First-principles data

Within DFT-r2SCAN, titanium indium antimonide (Ti6InSb) in P-6m2, #187 (at 7.5 GPa) is found to have a N(E) within ~0.2 eV of E_F of 0.946 states/eV per atom.
Within DFT-PBEsol, a 2D sheet of HfSnS2Se2 (+6% biaxial strain in its plane) is found to have an energy difference ΔE with respect to the unstrained lattice of 64.71 meV/atom and a mean normal membrane stress (tension positive) of 3.770 N/m.
Within PET-OMAD-S+D3(BJ) (machine-learned potential), W2Se3S in Cm, #8 (+1.6% biaxial strain in the (001) plane) is found to have a mean atomic volume of 18.7 A^3/atom.
HfNaTeSe in R3m, #160 (at 8 GPa) was studied in DFT-PBEsol, where its unit cell dimension a equals 3.714 angstrom, its cell length c equals 21.38 angstrom, its crystal density equals 7.958 g/cm3, its mean NN distance equals 2.712 angstrom and its mean distance d_avg of the 6 nearest atoms from the Na site equals 2.855 angstrom.
Na2Bi2O3Se in Imm2, #44 was studied in PBE+D3(BJ), where its m_h* (harmonic average over directions) equals 0.854 m_0.
Within optB88-vdW, MgZn3S2Se2 in P3m1, #156 (+3% uniaxial strain along [1-100], other dimensions held) is found to have a theoretical bandgap energy of 1.65 eV.
NaAgH2O2 in P2_12_12, #18 was studied in DFT-PBEsol, where its static k value equals 13.1.
HfZrVNb2N5 in Imm2, #44 was studied in SevenNet-l3i5 (machine-learned potential), where its bulk modulus equals 261 GPa.
Within DFT-PBE, In3P2As in Imm2, #44 is found to have a lowest zone-centre optic mode frequency (negative when imaginary) of 56.65 cm-1.
Cr2Tl intermetallic in I4/mmm, #139 (+1.5% uniaxial strain along [001]) was studied in DFT (LDA), where its mean atomic volume equals 14.4 A^3/atom.
K3Br2I in P-6m2, #187 was studied in SevenNet-0 (machine-learned potential), where its formation enthalpy equals -1.76 eV/atom.
platinum cobalt nickel silicide (Pt2CoNiSi4) in Pm, #6 (on the lattice of Pt2PdNiSi4) was studied in DFT-PBEsol, where its DOS(E_F) equals 0.319 states/eV per atom.
TiMo intermetallic in R-3m, #166 was studied in PET-MAD-S 1.6 (machine-learned potential) (remark: doubtful: it relaxed to a cell whose proportions differ from the given one's by over 8%), where its energy relative to the Cmme phase equals 223.9 meV/atom.
calcium zinc oxide (Ca2Zn3O5) in Immm, #71 (at 8 GPa) was studied in DFT-PBE, where its mean atomic volume equals 11.6 A^3/atom.
MnCrP2 in P-3m1 was studied in PET-OMat-S (machine-learned potential), where its formation enthalpy equals -0.50 eV/atom.
Within PBE+D3, Cd2PI in R3m, #160 (-1.5% biaxial strain in the (0001) plane) is found to have a mean atomic volume of 30.8 A^3/atom.
Pb2SiN2Cl2 in C2/m, #12 (at 2 GPa) was studied in DFT-PBE, where its mean atomic volume equals 20.9 A^3/atom.
Ag2CuSn in P3m1 (at 7.5 GPa) was studied in DFT-r2SCAN, where its theoretical bandgap energy equals 0.00 eV.
Within PBE+D3, CdI2-type MgBr2 in P-3m1 is found to have a static k value of 6.4.
Experiment gives VMn2Al (Fm-3m) an ordered moment of 1.5 μB (for Mn, give or take 0.3, by neutron diffraction). Heusler VMn2Al in Fm-3m was studied in DFT-r2SCAN (remark: doubtful), where its N(E) within ~0.2 eV of E_F equals 0.392 states/eV per atom, its Fermi-surface average of v_F equals 4.535 10⁵ m/s, its spin polarization around the Fermi energy equals 19.85 % and its maximum site-projected spin moment equals 3.239 μB.
As measured, Ba0.5Sr0.5TiO3 (alloy, Pm-3m) has an optical gap of 3.96 eV (film). BaSrTi2O6 in P4/mmm (+1% uniaxial strain along [001]) was studied in GW (G0W0 from PBE), where its theoretical bandgap energy equals 3.16 eV.
Within PBE+D3(BJ), K4AgAuBi2 in C2/m (remark: doubtful) is found to have a m_h* (harmonic average over directions) of 1.360 m_0.
Within RPBE, gallium aluminum phosphide (GaAl2P3) in P3m1, #156 (-2.4% biaxial strain in the (0001) plane) is found to have an electron effective mass of 0.33 m_0.
magnesium zinc oxide (Mg3ZnO4) in Pm-3m, #221 was studied in DFT (LDA), where its electron effective mass equals 0.27 m_0.